Computed values

PBEsol predicts that HgPdZr4 (#123) has a lowest optical phonon at the zone centre (negative if imaginary) of 69.92 cm⁻¹.

r2SCAN gives CuAl2-type NiTa2 (#140) a volume of 15.5 Å³ per atom. When NiTa2 (I4/mcm) is measured, the volume is 15.55 Å³/atom (diffraction).

LAK predicts that AlSr2GeP (#11) has a computed band gap of 0.27 eV.

SevenNet-l3i5 (machine-learned potential) predicts that Ni2Mn2Ba2SbAs3 (#5) has a shear modulus (Hill average) of 16.00 GPa, a Young's modulus (Hill average) of 43.10 GPa, a highest zone-centre vibration of the computed cell of 221.1 cm⁻¹, a Poisson's ratio (Hill average) of 0.347, a longitudinal speed of sound in a polycrystal of 3.269 km/s and a transverse speed of sound in a polycrystal of 1.583 km/s.